Simulation summary

formula; space group; case; theory; remark; result; measured
TaS2; P42/mnm; -; rVV10; -; heat of formation -1.0 eV atom⁻¹; TaS2 (phase not stated): formation enthalpy -84.6 kcal/mol, or -1.22 eV/atom (298 K)
UIrPb₂; Immm; -; GGA-PBEsol; -; "crystal density 14.41 g/cm3; ⟨dNN⟩ 2.796 Å; a 3.409 Å; b lattice parameter 10.76 Å; unit-cell parameter c 21.24 Å; average Pb-site bond length (first coordination sphere) 2.988 Å"; -
Sc₂CuAgTe₄; Ima2; -; GGA-PBEsol; -; calculated direct band gap 0.456 eV; -
CsOsF₆; R-3m; +0.5% axial strain in the [1-100] direction; SevenNet-l3i5 (machine-learned potential); -; cell volume per atom 19 Å^3/atom; -
W₂Ir₃Ru₃; P-3m1; -; SCAN; -; N(E) within ~0.4 eV of EF 0.517 states/eV per atom; -
BeP₂; P2₁/c; -; r²SCAN; -; cell volume per atom 16 Å^3/atom; -
LaAgGa; P6₃/mmc; -; OFR2; -; N(E) within ~0.2 eV of EF 0.948 states/eV per atom; -
chalcopyrite CuGaTe₂; -; uniaxially strained by +1% along [110], zero transverse strain; r²SCAN; -; "hole conductivity effective mass (directional harmonic mean) 0.168 m_0; strain energy 0.821 meV per atom; tension-positive uniaxial stress 0.957 GPa"; CuGaTe2 (I-42d): hole mass 0.65 m_e (powder, doped, 300 K, density-of-states mass from measured Seebeck and Hall data)
HfScIr₂; P4₂/mmc; +1.2% axial strain in the [100] direction; GGA-PBEsol; -; "strain energy -5.796 meV per atom; tension-positive uniaxial stress -2.376 GPa"; -
Sc6SnGeN; F-43m; -; GGA-PBEsol; -; heat of formation -0.9 eV atom⁻¹; -
CuO; R3m; (0001)-plane biaxial strain: +1.6%; PBEsol+DMFT; -; "largest long-lived d-shell local moment in the paramagnetic state 0.939 μB; max. d-shell μ_inst 0.974 μB"; -
ordered GdCuAl₀.₅Ga₂.₅; Amm2; -; HISS; doubtful; spin polarization near the Fermi level -4.29 %; -
S; C222₁; -; PET-OMAD-S+D3(BJ) (machine-learned potential); -; "VRH shear modulus G 10.85 GPa; E_VRH 27.55 GPa; ν_VRH 0.270"; "S (Fddd): Young's modulus 19.4 GPa; S (amorphous, glassy): Poisson's ratio 0.379 (273 K); S (orthorhombic, Fddd): shear modulus 5.3 GPa (single crystal, 298 K, isotropic average)"
ScCoBC; Pm; Pm-type order, 100% pairs of dissimilar atoms; AM05; -; N(E) within ~0.4 eV of EF 0.623 states/eV per atom; -
SnZrO₃; P4mm; -1% axial strain in the [110] direction; r²SCAN; -; calculated bandgap energy 1.6 eV; -
TiPtS3Te; P3m1; -; rev-vdW-DF2; -; N(E) within ~0.2 eV of EF 0.489 states/eV per atom; -